DFT results

GaY2BN4 (P3m1, no. 156) was studied in GGA-PBEsol, where its volume per atom equals 13.3 A^3/atom.
λ-Ta2O5 (10 GPa) was studied in PW91, where its volume per atom equals 12.0 A^3/atom. Experiment gives Ta2O5 (Pmmm) at ambient pressure a volume of 12.73 Å³/atom (diffraction).